First-principles data

Q: What does GW (G0W0 from r²SCAN) give for B3 AlP?
A: The calculated band gap is 2.55 eV.
In experiments on it, the band gap is 2.45 eV (zincblende, 298 K, indirect).

Task: estimate the HSE06 result for monoclinic CsAgPSe3 [P2_1/c].
Answer: calculated largest energy gap near the Fermi level 2.481 eV and calculated energy separation between the highest filled and lowest empty states 2.481 eV
As measured, it has a band gap of 2.55 eV (powder, 295 K, diffuse reflectance).

Q: What does PBEsol give for a (0001) slab of hcp Ca [P6_3/mmc] (9.6 Å thick) (remark: doubtful)?
A: The density of states within about 0.2 eV of the Fermi energy is 1.571 states/eV per atom.

Task: estimate the r2SCAN result for a (101) slab of tetragonal V2Sn [I4/mmm] (15.2 Å thick).
Answer: density of states within about 0.2 eV of the Fermi energy 0.793 states/eV per atom

Q: What does PET-OMat-S (machine-learned potential) give for a neutral vacant Rb site in rhombohedral RbLaS2 [R-3m] (supercell size: 28 atoms, reference: pure elements)?
A: The E_form is 2.89 eV.

Task: estimate the PBEsol result for Ta4W3Mo4 [C2/m].
Answer: mean atomic volume 16.1 Å^3/atom

Task: estimate the HSE06 result for a (100) film of CaCo4As2 (about 14 Å thick (on the ordered crystal's own axes), with P for the outermost As) (remark: doubtful: the cells may be in different spin or electronic states, so their differences needn't come from the stated change).
Answer: net magnetization 0.97 μ_B/atom

Task: estimate the N12 result for a (11-20) slab of trigonal SrMgAg2In2 [P-3m1] (9.4 Å thick).
Answer: work function 3.40 eV